Computed values

1. γ-TiCu: PBE ΔHf -0.14 eV atom⁻¹; vs experiment: formation enthalpy -22.2 kJ/mol (powder, calorimetry)
2. Hf3Si3P8 (space group C2, No. 5): SCAN calculated ε(lowest unoccupied) − ε(highest occupied) 0.000 eV